Computed values

1. RbCuC2 (space group #131), substitutional nitrogen on the carbon site (NC), 1 in 16: DFT (r2SCAN) a-axis lattice constant 4.871 angstrom, c-axis length 8.306 angstrom, d_avg (doped site to nearest atom) 1.192 angstrom, per-atom volume change ΔV/V_0 -1.201 %
2. Sn4S6SeTe (space group Cm): DFT (r2SCAN) a-axis lattice constant 12.90 angstrom, unit cell dimension b 7.684 angstrom, c-axis length 7.467 angstrom
3. Ti3CrAl2C2 (space group #156), substitutional vanadium on the titanium site (site 3 of 3), 1 in 12: DFT (r2SCAN) a-axis lattice constant 2.987 angstrom, c-axis length 13.35 angstrom, average nearest-neighbor distance at the 3-coordinate dopant site 2.020 angstrom, per-atom volume change ΔV/V_0 -1.038 %
4. Ga3Al2As2Sb3 (space group #119): hybrid DFT (HSE06) a-axis lattice constant 4.219 angstrom, c-axis length 29.74 angstrom, ρ 4.881 g/cm^3, mean nearest-neighbour distance 2.556 angstrom, smallest interatomic separation 2.505 angstrom
5. Co2AlGe (space group #225): DFT (r2SCAN) a-axis lattice constant 5.686 angstrom
6. C15 NbCr2 (space group #227), substitutional iron on the chromium site (FeCr), 1 in 16: DFT (r2SCAN) a-axis lattice constant 6.900 angstrom, average nearest-neighbor distance at the 6-coordinate dopant site 2.442 angstrom, per-atom volume change ΔV/V_0 -0.604 %
7. LaPd2F8 (space group C2/m), Ni substituting for Pd, 1 in 6: DFT (r2SCAN) a-axis lattice constant 7.990 angstrom, unit cell dimension b 7.795 angstrom, c-axis length 5.572 angstrom, average nearest-neighbor distance at the 4-coordinate dopant site 1.926 angstrom, per-atom volume change ΔV/V_0 -2.092 %
8. MnFe2Ni3 (space group #123): DFT (PBEsol) a-axis lattice constant 2.446 angstrom, c-axis length 10.68 angstrom, ρ 8.914 g/cm^3, mean nearest-neighbour distance 2.446 angstrom, smallest interatomic separation 2.446 angstrom
9. La2PTe (space group R3m): DFT (r2SCAN) a-axis lattice constant 4.317 angstrom, c-axis length 23.12 angstrom
10. Ti4SnPN2 (space group #187): DFT (r2SCAN) a-axis lattice constant 3.138 angstrom, c-axis length 12.43 angstrom
11. Ba2Si (space group #62): DFT (r2SCAN) a-axis lattice constant 8.465 angstrom, unit cell dimension b 5.412 angstrom, c-axis length 10.12 angstrom, ρ 4.338 g/cm^3, mean nearest-neighbour distance 3.336 angstrom, smallest interatomic separation 3.323 angstrom [measured: a = 8.43, b = 5.4, c = 9.88 Å (diffraction, on the paper's own axes)]
12. BaYAgTe3 (space group Cmcm), Sb substituting for Te (3-fold site), 1 in 18: DFT (r2SCAN) a-axis lattice constant 4.513 angstrom, unit cell dimension b 15.14 angstrom, c-axis length 11.50 angstrom, average nearest-neighbor distance at the 3-coordinate dopant site 2.977 angstrom, per-atom volume change ΔV/V_0 -0.303 %
13. In3GaP2Sb2 (space group R3m): DFT (r2SCAN) a-axis lattice constant 4.327 angstrom, c-axis length 42.56 angstrom
14. Lu2Ni2In, (100)-oriented slab, about 7 Å thick: DFT (PBEsol) a-axis lattice constant 3.502 angstrom, unit cell dimension b 7.193 angstrom, mean nearest-neighbour distance 2.576 angstrom, geometric thickness (center to center of the outermost atoms) 5.918 angstrom
15. Pt6AgSn (space group P4/mmm): DFT (r2SCAN) a-axis lattice constant 4.018 angstrom, c-axis length 7.909 angstrom
16. Rb2NiS2 (space group #71): hybrid DFT (HSE06) a-axis lattice constant 3.455 angstrom, unit cell dimension b 7.349 angstrom, c-axis length 9.877 angstrom
17. Ca3Au4 (space group R-3): DFT (r2SCAN) a-axis lattice constant 13.73 angstrom, c-axis length 11.93 angstrom
18. BaBiO3 (space group #146): DFT (r2SCAN) a-axis lattice constant 6.119 angstrom, c-axis length 16.81 angstrom
19. Sr2SnO4 (space group Cmce), Ta substituting for Sn, 1 in 4: DFT (r2SCAN) a-axis lattice constant 5.734 angstrom, unit cell dimension b 12.59 angstrom, c-axis length 5.868 angstrom, average nearest-neighbor distance at the 6-coordinate dopant site 1.995 angstrom, per-atom volume change ΔV/V_0 1.798 %
20. Sr2Pd4As3 (space group #119), substitutional gold on the palladium site (AuPd) (3-fold site), 1 in 20: DFT (r2SCAN) a-axis lattice constant 4.336 angstrom, c-axis length 20.05 angstrom, average nearest-neighbor distance at the 3-coordinate dopant site 2.524 angstrom, per-atom volume change ΔV/V_0 0.494 %
21. TaWS3Se (space group #8): r2SCAN+D3(BJ) a-axis lattice constant 12.52 angstrom, unit cell dimension b 3.282 angstrom, c-axis length 5.691 angstrom, cell angle beta (conventional cell) 98.77 °
22. CaAu2GeS2Se2 (space group #5): hybrid DFT (HSE06) a-axis lattice constant 11.23 angstrom, unit cell dimension b 7.139 angstrom, c-axis length 6.429 angstrom, ρ 5.643 g/cm^3, mean nearest-neighbour distance 2.378 angstrom, average distance d_avg from Au to the 2 nearest atoms 2.375 angstrom
23. Cu3Sn (space group #194), substitutional lead on the copper site (PbCu), 1 in 18: DFT (r2SCAN) a-axis lattice constant 5.705 angstrom, c-axis length 4.271 angstrom, average nearest-neighbor distance at the 12-coordinate dopant site 2.926 angstrom, per-atom volume change ΔV/V_0 6.804 %
24. Ac3O4I (space group P4/mmm): DFT (r2SCAN) a-axis lattice constant 4.274 angstrom, c-axis length 10.17 angstrom